Simulation summary

Compound  Space group  Case  Method  Remark  Result  expt.
In3Se2S2  C2/m  -1.5% biaxial strain in the (001) plane  PET-OMat-S (machine-learned potential)  -  volume per atom 24.4 A^3/atom  -
In2BiSbTe4  P2/m, No. 10  -  PET-OMAD-S (machine-learned potential)  without LO-TO splitting  ω_max(Γ) 122 cm⁻¹  -
CdZn4Se5  R3m, No. 160  -0.75% biaxial strain parallel to (0001)  Stillinger-Weber (force field)  -  lowest zone-center optical phonon frequency (negative if imaginary) 40.15 cm⁻¹  -
Ba3SrTaNbSe9  P3m1  -  GGA-PBEsol  without LO-TO splitting  ω_max(Γ) 276 cm⁻¹  -
Ti6VMoC4  R3m  -  HSE03+SOC  -  D(E) averaged from about 0.4 eV below to about 0.4 eV above E_F 0.565 states/eV per atom  -
Cd4STe3  Amm2, No. 38  -  HISS+SOC  -  calculated lowest direct bandgap 1.137 eV  -
TiO2(B)  C2/m  +1.5% uniaxial strain along [001]  HSE06+BSE  -  lowest direct exciton binding energy 0.530 eV; photon energy of the first optically allowed exciton resonance 4.031 eV; real part of the complex refractive index at 589 nm with excitonic effects 2.452  unstrained TiO2 (phase not stated): refractive index = 2.71; unstrained TiO2 (rutile, P42/mnm): exciton binding energy = 4 meV
C15 NbCo2  Fd-3m, No. 227  +2% biaxial strain parallel to (001)  MACE-MPA-0 (machine-learned potential)  -  volume per atom 13.0 A^3/atom  unstrained NbCo2 (Fd-3m): volume = 12.95 Å³/atom (diffraction)
Cu2CdSnSeTe3  Cm, No. 8  uniaxially strained by +3% along [010]  r²SCAN  -  lowest zone-center optical phonon frequency (negative if imaginary) 44.81 cm⁻¹  -
CuIn2  Fm-3m, No. 225  -  r²SCAN  -  volume per atom 20.8 A^3/atom  -
YPdZnGe2  I-4m2, No. 119  same cell size and shape as YPdZnSi2  GGA-PBEsol  -  resistivity ρ at 300 K 14.6 uOhm cm  -
HgO  Pm-3n, No. 223  same cell size and shape as CdO  HSE  doubtful: the k-mesh, or the interpolation on it, may be too coarse  calculated energy band gap 0.16 eV  unstrained HgO (montroydite, Pnma): band gap = 1.9 eV
Al5P2As3  I-4m2, No. 119  +2% biaxial strain parallel to (110)  PBE0  -  calculated energy band gap 2.56 eV  -
CsInS2  C2/c, No. 15  -  r2SCAN+SOC  -  volume per atom 35.3 A^3/atom  -
Al4PAs2Sb  I-4, No. 82  -  r²SCAN  -  B_0 73 GPa  -
MgLaSn  P4/nmm, No. 129  -  r²SCAN  -  heat of formation -0.67 eV per atom  -
Mn5FeAl3  Fmm2, No. 42  -  r²SCAN  doubtful: a missing or small moment may come from starting with too little spin, or none  volume per atom 11.2 A^3/atom  -
Cs2NaTaTeSe3  Cm, No. 8  -  GGA-PBEsol  -  ε_∞ (isotropic average) 4.722; n_avg (long-wavelength limit, mean over directions) 2.173  -
BaCu2O2  I41/amd, No. 141  -  MACE-MPA-0 (machine-learned potential)  without LO-TO splitting  ω_max(Γ) 564 cm⁻¹  -
TiSi2-type RuAl2  -  +1.5% [010] uniaxial strain, lateral dimensions fixed  HSE  -  average nearest-neighbor distance ⟨d_NN⟩ 2.562 Å; smallest first-neighbour distance of aluminum 2.562 Å; distance from aluminum to the furthest atom in its first coordination sphere 2.772 Å  -
Ta2Cu  P21/m, No. 11  -  MACE-MPA-0 (machine-learned potential)  -  heat of formation 0.05 eV per atom  -
BaSrBi2S5  Cm  +2.4% shear strain between [100] and [010]  r²SCAN  -  ΔE vs. the undeformed cell 1.313 meV atom⁻¹; shear component of the stress tensor 0.594 GPa  -
LaAgMgIn4  P4/mmm, No. 123  -  HSE12s  without LO-TO splitting  ω_max(Γ) 195 cm⁻¹  -
Be2HgZn3O6  P3m1, No. 156  -  LDA  -  volume per atom 10.4 A^3/atom  -
K2NbRuO6  Fm-3m  -  MACE-MPA-0 (machine-learned potential)  -  B_0 157 GPa  -
Hf3TaRh4  Cm, No. 8  -  optB88-vdW  doubtful: it includes the strain energy of another functional's geometry  heat of formation -0.77 eV per atom  -
RbCdIrI2Br2Cl2  P1  -  BEEF-vdW  -  mixing enthalpy with respect to C2 RbCdIrBr4Cl2 and C2 RbCdIrI4Cl2 -5.000 meV atom⁻¹  -
Zr2VCN2  Cm, No. 8  -  HSE  doubtful: it includes the strain energy of another functional's geometry  heat of formation -0.91 eV per atom  -
zinc-blende GaN  -  -2% biaxial strain parallel to (110)  GGA-PBEsol  -  ΔE vs. the undeformed cell 11.84 meV atom⁻¹; mean biaxial stress (tension positive) -8.346 GPa  -
antifluorite Mg2C  -  -  LDA  -  volume per atom 12.8 A^3/atom  -
YMoSi  P4/nmm  -  r²SCAN  -  lowest zone-center optical phonon frequency (negative if imaginary) 128.5 cm⁻¹  -
Ruddlesden-Popper Ba2SnO4  -  -  GW (G0W0 from PBEsol)  -  calculated energy band gap 4.33 eV  -